{"formula": "InGa3O6", "sg": "Cm", "expt.": "In0.5Ga1.5O3 (alloy, monoclinic beta-Ga2O3 type (dominant), C2/m): band gap 4.55 eV (film)", "xc": "HSE06@PBE", "calculated minimum direct energy gap [eV]": 2.886}
{"formula": "monoclinic Nb2O5", "sg": "P2/m", "case": "ε_[010] = -3%, uniaxial", "expt.": "unstrained Nb2O5 (C2/c): volume 11.91 Å³/atom (diffraction)", "xc": "PET-OMat-S (machine-learned potential)", "average volume per atom [Å3/atom]": 14.1}
{"formula": "cubic Mo6NiRh", "sg": "Pm-3", "case": "(110) plane strained biaxially by +1%", "xc": "DFT (LDA)", "density of electronic states g(E) within roughly 0.2 eV on either side of the Fermi level [states/eV per atom]": 1.268}
{"formula": "hexagonal HfRhGe", "sg": "P-62m", "xc": "DFT-PBEsol", "density of electronic states g(E) within roughly 0.2 eV on either side of the Fermi level [states/eV per atom]": 0.643}
{"formula": "defect chalcopyrite CdGa2Se4", "case": "(001) plane strained biaxially by -1.5%", "xc": "PBEsol+D3", "harmonic mean of the directional hole effective masses [m_0]": 0.282}
{"formula": "trigonal MgCd2HgS4", "sg": "P3m1", "xc": "DFT-PBEsol", "average volume per atom [Å3/atom]": 24.4}
{"formula": "cubic BAs", "sg": "F-43m", "expt.": "highest zone-centre phonon 698 cm⁻¹ (zinc blende, single crystal, 294 K, Raman spectroscopy)", "xc": "PET-OMat-S (machine-learned potential)", "remark": "without LO-TO splitting", "highest-frequency Γ mode without LO–TO splitting [1/cm]": 685}
{"formula": "rhombohedral TiVGe2", "sg": "R-3m", "xc": "PET-MAD-S 1.6 (machine-learned potential)", "enthalpy of formation [eV/atom]": -0.24}
{"formula": "Ta3SiGe4", "sg": "P-43m", "xc": "DFT-PBEsol", "average volume per atom [Å3/atom]": 23.7}
{"formula": "orthorhombic Ga4NPAs2", "sg": "Aem2", "xc": "DFT-PBEsol", "relative energy vs. I-4 ordering [meV per atom]": 0.140}
{"formula": "trigonal ordered InSe0.75S0.25", "sg": "P3m1", "case": "(0001) plane strained biaxially by +1.2%", "xc": "PBE+D3(BJ)", "average volume per atom [Å3/atom]": 28.9}
{"formula": "tetragonal Sr2HfSnO6", "sg": "P4/mmm", "case": "under an applied pressure of 4 GPa", "xc": "DFT-PBEsol", "average volume per atom [Å3/atom]": 13.3}
{"formula": "B2 AuMg", "sg": "Pm-3m", "xc": "DFT-PBE", "remark": "without LO-TO splitting", "highest-frequency Γ mode without LO–TO splitting [1/cm]": 190}
{"formula": "tetragonal Nb2Se5", "sg": "I4/mmm", "case": "under an applied pressure of 7.5 GPa", "xc": "DFT-PBEsol", "density of electronic states g(E) within roughly 0.2 eV on either side of the Fermi level [states/eV per atom]": 0.683}
{"formula": "rock-salt LiCl", "sg": "Fm-3m", "case": "+3% biaxial strain in the (110) plane", "expt.": "unstrained LiCl (Fm-3m): refractive index 1.662 (at 589 nm, 298 K); unstrained LiCl (rocksalt, Fm-3m): electronic permittivity 2.7 (long-wavelength electronic)", "xc": "DFT (r2SCAN)", "lowest zone-center optical phonon frequency (negative if imaginary) [1/cm]": 123.1, "average high-frequency dielectric constant": 2.772, "n∞ (orientational average)": 1.665}
{"formula": "orthorhombic Fe4Ni", "sg": "Fmmm", "case": "+2% biaxial strain in (001), no Poisson relaxation", "expt.": "unstrained Fe0.8Ni0.2 (alloy): saturation moment per atom 2.22 μB", "xc": "DFT-PBEsol", "total magnetic moment per atom [μB/atom]": 1.99}
{"formula": "tetragonal LiBeP", "sg": "P4/nmm", "xc": "DFT (LDA)", "remark": "doubtful: it includes the strain energy of another functional's geometry", "enthalpy of formation [eV/atom]": -0.61}
{"formula": "21R-SiC", "sg": "R3m", "case": "+1% biaxial strain in the (11-20) plane", "expt.": "unstrained SiC (α, P63mc): electron mass 0.6 m_e (averaged effective mass)", "xc": "DFT (LDA)", "CBM effective mass [m_0]": 0.51}
{"formula": "wurtzite CdS", "sg": "P63mc", "case": "-2.4% biaxial strain in the (0001) plane, other dimensions held", "xc": "PET-MAD-S 1.6+D3(BJ) (machine-learned potential)", "lowest zone-center optical phonon frequency (negative if imaginary) [1/cm]": 29.48}
{"formula": "HfNbNi2", "sg": "P4/mmm", "case": "at 9 GPa", "xc": "DFT (r2SCAN)", "calculated VBM–CBM gap [eV]": 0.00}
{"formula": "ZnP3", "sg": "R-3m", "xc": "PET-OMat-S (machine-learned potential)", "average volume per atom [Å3/atom]": 17.6}
{"formula": "rhombohedral Sr3Mn2O8", "sg": "R-3m", "xc": "DFT (r2SCAN)", "average volume per atom [Å3/atom]": 13.8}
{"formula": "monoclinic ordered Hf0.5Ti0.5O2", "sg": "C2/m", "case": "+1.6% biaxial strain in (001), no Poisson relaxation", "xc": "DFT-PBEsol", "average in-plane normal stress (+ tensile, − compressive) [GPa]": 6.426}
{"formula": "cubic ZrZn3", "sg": "Fm-3m", "xc": "PET-MAD-S 1.6 (machine-learned potential)", "second-order elastic constant C44 [GPa]": 24.00, "isotropic Poisson ratio (VRH)": 0.373, "longitudinal wave speed cL in a polycrystal [km/s]": 4.072, "transverse sound velocity vt of the polycrystalline aggregate [km/s]": 1.835, "elastic-constant Debye temperature TD [K]": 244.6}
{"formula": "tetragonal BaSnO2", "sg": "P4mm", "case": "(001) plane strained biaxially by -2.25%", "xc": "DFT (r2SCAN)", "average volume per atom [Å3/atom]": 18.8}
{"formula": "rhombohedral SnZnO2", "sg": "R-3m", "xc": "SevenNet-0 (machine-learned potential)", "remark": "doubtful: it includes the strain energy of another functional's geometry", "enthalpy of formation [eV/atom]": -1.17}
{"formula": "orthorhombic BaSrZrTiO6", "sg": "Pmmm", "case": "under an applied pressure of 6 GPa", "xc": "DFT-PBE", "length of lattice vector a [Å]": 4.071, "cell length b [Å]": 5.710, "unit-cell parameter c [Å]": 5.717, "density ρ [g/cm³]": 5.749, "mean nearest-neighbour (NN) spacing [Å]": 2.159, "shortest Ti nearest-neighbour distance [Å]": 1.957}
{"formula": "cubic PdSi", "sg": "P2_13", "case": "constrained to the CoSi lattice", "xc": "AM05", "density of electronic states g(E) within roughly 0.2 eV on either side of the Fermi level [states/eV per atom]": 0.304}
{"formula": "Zr3GeO8", "sg": "P-43m", "xc": "rigid-ion Morse (force field)", "remark": "without LO-TO splitting", "highest-frequency Γ mode without LO–TO splitting [1/cm]": 901}
{"formula": "monoclinic W3MoIr2Cu2", "sg": "Pm", "case": "(010) plane strained biaxially by -1.5%", "xc": "DFT (r2SCAN)", "density of electronic states g(E) within roughly 0.2 eV on either side of the Fermi level [states/eV per atom]": 0.648, "strain-induced change in total energy [meV per atom]": 12.37, "average in-plane normal stress (+ tensile, − compressive) [GPa]": -9.302}
{"formula": "GeSb2Se2Te2", "case": "two-dimensional crystal, uniaxial strain of +2% in the sheet plane, transverse to the shortest primitive vector, no Poisson relaxation", "xc": "HSE06@PBE", "calculated VBM–CBM gap [eV]": 0.73}
{"formula": "SrAl4", "sg": "I4/mmm", "case": "+0.8% biaxial strain in the (100) plane", "xc": "PET-MAD-S 1.6 (machine-learned potential)", "lowest zone-center optical phonon frequency (negative if imaginary) [1/cm]": 89.46}